Computed values

crystal  space group  case  theory  remark  result  lab value
ScNi2Al  P63/mmc  -  r²SCAN  -  density 5.47 g/cm³; energy above competing phases 40 meV/atom; cohesive energy 4.81 eV/atom; states at Fermi level 0.80 per eV per atom  -
ScNiC2  Amm2  -  r²SCAN  -  formation energy -0.39 eV/atom  -
BaIr₂U  R3̄m  -  HSE  -  formation energy -0.51 eV/atom  -
InPdTm  P6̄2m  -  GGA-PBE  -  shear modulus 27.2 GPa; Young's modulus 74 GPa  -
Bi₂Mg₂Sr  P3̄m1  -  r²SCAN  -  density 5.75 g/cm³; energy above competing phases -106 meV/atom; cohesive energy 2.71 eV/atom  -
MoO(PO4)  P4/n  -  r2SCAN+U  -  calculated least direct gap 2.38 eV  -
(PBr3)(P4O9)  R3m  -  r2SCAN+D4  -  density 2.66 g/cm³  -
AlC₂KO₆  R3̄  -  PBEsol, quasi-harmonic to first order  -  mean linear thermal expansion at 300 K by PBEsol 12.7 10⁻⁶/K; mean Grüneisen parameter at 300 K by PBEsol 0.90; thermal pressure coefficient at 300 K by PBEsol 1.97 MPa/K; thermal expansion along a at 300 K by PBEsol 7.8 10⁻⁶/K; thermal expansion along b at 300 K by PBEsol 7.8 10⁻⁶/K; thermal expansion along c at 300 K by PBEsol 22.6 10⁻⁶/K  -
strontium indate (SrIn₂O₄)  Pnma  -  r²SCAN  -  formation energy -2.24 eV/atom  -
Gd₂LiMoO₆  P1̄  element: Li  r²SCAN  -  mean binding energy of Li in the voids 1.09 eV per atom; mean voltage on filling with Li 1.09 V; swelling on filling with Li 1.9 %; energy above rivals once filled with Li 74 meV per atom; largest strain on filling it with Li 5.8 %  -
NiP₂Rb₂  Immm  -  r²SCAN  the magnetic order is undecided  largest atomic moment 0.39 μB; magnetisation 0.09 T; size of the spin polarisation at Fermi level 76 %; lead of parallel spins over the best other order 2 meV per magnetic atom  -
CsMn₂Sb₂  P3̄m1  -  r²SCAN  -  net magnetic moment 0.00 μB/atom  -
F₆PbPd  R3̄  -  r²SCAN  -  density 5.98 g/cm³; energy above competing phases 95 meV/atom; cohesive energy 3.36 eV/atom  -
CsLuO₂  P6₃/mmc  -  HSE  -  calculated band gap 4.03 eV  -
LiScAs  P63/mmc  -  r²SCAN  -  volume 16.4 Å³/atom  -
K₂P₃  Fmmm  -  a fit to the RPA's screening (on r2SCAN's bands)  -  inverse range of the screening 1.16 Å⁻¹  -
CaGeMg₃N₄  Cm  -  r²SCAN  -  calculated band gap 1.61 eV  -
LaO₆Sc₂Y  Pmc2₁  -  GGA-PBE  -  net magnetic moment 0.00 μB/atom  -
AuCoTiZn  P4/nmm  -  r²SCAN  -  density 10.72 g/cm³; energy above competing phases -19 meV/atom; cohesive energy 3.93 eV/atom; states at Fermi level 0.44 per eV per atom  -
titanium(III) oxide (Ti₂O₃)  P4̄m2  -  GGA-PBE  -  volume 9.3 Å³/atom  Ti2O3 (R-3c): volume = 10.44 Å³/atom (diffraction)
Be₂Ir₂U  I4/mmm  -  the free ion's multiplets  -  free f ion's effective moment at 300 K 3.7 μB  -
ClF₃Tc  P4̄c2  -  a study of an altermagnet's splitting in HSE06 (with r2SCAN's k-mesh correction)  from a coarse k-mesh  mean altermagnetic splitting in HSE06 0.063 eV  -
Sr3CaO4  Pm-3m  -  r²SCAN  -  bulk modulus 98 GPa  -
manganese(II) oxide (MnO)  P4₂/mnm  -  GGA-PBE  -  volume 13.5 Å³/atom  MnO (Fm-3m): volume = 10.97 Å³/atom (diffraction)
BiCsIr₂Sb  I4mm  -  r²SCAN  -  net magnetic moment 0.00 μB/atom  -
Rh₂Ta₉W₅  I4/mmm  -  GGA-PBE  -  formation energy -0.21 eV/atom  -
CuKMn₂Sb₂  I4₁md  -  a study of an altermagnet's splitting in HSE06 (with r2SCAN's k-mesh correction)  from a coarse k-mesh  mean altermagnetic splitting in HSE06 0.116 eV  -
Ac₃Te₆Y  P2₁/m  -  HSE  -  calculated least direct gap 0.84 eV  -
Cu₃LiS₄Ti  Fmm2  -  r2SCAN+rVV10  -  formation energy -0.93 eV/atom  -
C₃Nb₆Te₅  P31m  -  GGA-PBE  -  net magnetic moment 0.00 μB/atom  -
FeK₃S₃  C2/m  -  r²SCAN  -  calculated least direct gap 1.67 eV  -
Ag₂CdSnTe₄  I4̄2m  -  r2SCAN+rVV10  -  density 5.97 g/cm³; energy above competing phases 26 meV/atom; cohesive energy 2.87 eV/atom  -